crystal; space group; system; method; result; lab value
Zn2SSe; R3m; +2% biaxial strain in the (0001) plane; DFT (r2SCAN); "a 3.985 angstrom; c-axis lattice parameter 18.93 angstrom; mass density 4.628 g cm⁻³; avg. NN distance rNN 2.379 angstrom; shortest S nearest-neighbour distance 2.334 angstrom; maximum distance from S to its first-shell neighbors 2.400 angstrom"; -
MgCd3SSe3; R3m; +2% (0001) biaxial strain; hybrid DFT (HSE06); "a 4.351 angstrom; c-axis lattice parameter 41.11 angstrom; mass density 4.661 g cm⁻³; avg. NN distance rNN 2.604 angstrom; shortest Mg nearest-neighbour distance 2.581 angstrom; maximum distance from Mg to its first-shell neighbors 2.621 angstrom"; -
γ-MoC; -; -2% (0001) biaxial strain; DFT (r2SCAN); "a 2.853 angstrom; c-axis lattice parameter 2.840 angstrom; mass density 8.955 g cm⁻³; avg. NN distance rNN 2.175 angstrom; shortest C nearest-neighbour distance 2.175 angstrom; maximum distance from C to its first-shell neighbors 2.175 angstrom"; "unstrained MoC (γ, WC type, P-6m2): a = 2.9, c = 2.82 Å (phase in sintered diamond-Mo composite, X-ray diffraction); unstrained MoC (γ, hexagonal, P-6m2): density = 8.65 g/cm³"
In2TeSe; Cm; +3% [010] uniaxial strain; HSE06+D3; "a 11.66 angstrom; lattice parameter b 4.348 angstrom; c-axis lattice parameter 5.188 angstrom; mass density 5.791 g cm⁻³; avg. NN distance rNN 2.730 angstrom; shortest In nearest-neighbour distance 2.675 angstrom"; -
chalcopyrite AgInTe2; -; -; DFT (r2SCAN); "a 6.519 angstrom; c-axis lattice parameter 12.83 angstrom; mass density 5.819 g cm⁻³; avg. NN distance rNN 2.803 angstrom"; a = 6.42, c = 12.59 Å (chalcopyrite, 298 K), density = 6.12 g/cm³ (chalcopyrite, X-ray)
HfZr3Ga2; Fmm2; -; DFT (r2SCAN); "a 5.398 angstrom; lattice parameter b 9.408 angstrom; c-axis lattice parameter 9.524 angstrom; mass density 8.124 g cm⁻³; avg. NN distance rNN 2.812 angstrom"; -
SrPdAuSi2; I-4m2; -; DFT (r2SCAN); "a 4.375 angstrom; c-axis lattice parameter 9.985 angstrom; mass density 7.771 g cm⁻³; avg. NN distance rNN 2.648 angstrom; shortest Pd nearest-neighbour distance 2.536 angstrom; maximum distance from Pd to its first-shell neighbors 2.536 angstrom"; -
MgCd2S2Se; Imm2; -; DFT (r2SCAN); "a 4.170 angstrom; lattice parameter b 4.183 angstrom; c-axis lattice parameter 17.61 angstrom; mass density 4.242 g cm⁻³; avg. NN distance rNN 2.523 angstrom"; -
La2Cu2GeSn; P-6m2; -; DFT (r2SCAN); "a 4.435 angstrom; c-axis lattice parameter 8.330 angstrom; mass density 6.977 g cm⁻³; avg. NN distance rNN 2.789 angstrom"; -
Sr2Mn2OSe2F2; I4/mmm; -; hybrid DFT (HSE06); "a 4.148 angstrom; c-axis lattice parameter 19.04 angstrom; mass density 5.038 g cm⁻³; avg. NN distance rNN 2.426 angstrom"; -
CsCl-type ScCu; -; -; DFT (PBEsol); "a 3.213 angstrom; mass density 5.432 g cm⁻³; avg. NN distance rNN 2.783 angstrom; average nearest-neighbor distance around Cu (CN = 8) 2.783 angstrom"; a = 3.256 Å (diffraction)
AgO2F6; P-1; under 1 GPa pressure; r2SCAN+D3(BJ); "a 4.867 angstrom; lattice parameter b 4.930 angstrom; c-axis lattice parameter 4.990 angstrom; mass density 3.814 g cm⁻³; avg. NN distance rNN 1.722 angstrom; mean Ag-site bond distance (CN = 6) 1.891 angstrom"; -
Bi2WO6; Aea2; under 8 GPa pressure; DFT (r2SCAN); "a 5.417 angstrom; lattice parameter b 15.82 angstrom; c-axis lattice parameter 5.375 angstrom; mass density 10.06 g cm⁻³; avg. NN distance rNN 1.988 angstrom; maximum distance from W to its first-shell neighbors 1.858 angstrom"; "Bi2WO6 (Aea2): a = 5.461 Å (nanostructure, powder XRD, on the paper's own axes); Bi2WO6 (Pca21) at ambient pressure: density = 9.5 g/cm³"
Ti2CAs; P6_3/mmc; -; DFT (r2SCAN); "a 3.202 angstrom; c-axis lattice parameter 11.94 angstrom; mass density 5.720 g cm⁻³; avg. NN distance rNN 2.281 angstrom; shortest distance between titanium and a neighbouring atom 2.170 angstrom"; -
ScPdCuGe2; I-4m2; -1.2% biaxial strain in the (001) plane; DFT (r2SCAN); "a 3.889 angstrom; c-axis lattice parameter 10.72 angstrom; mass density 7.379 g cm⁻³; avg. NN distance rNN 2.527 angstrom; shortest Ge nearest-neighbour distance 2.367 angstrom; maximum distance from Ge to its first-shell neighbors 2.454 angstrom"; -
Sr2MgZn; R3m; -; DFT (r2SCAN); "a 4.727 angstrom; c-axis lattice parameter 23.99 angstrom; mass density 2.843 g cm⁻³; avg. NN distance rNN 3.111 angstrom"; -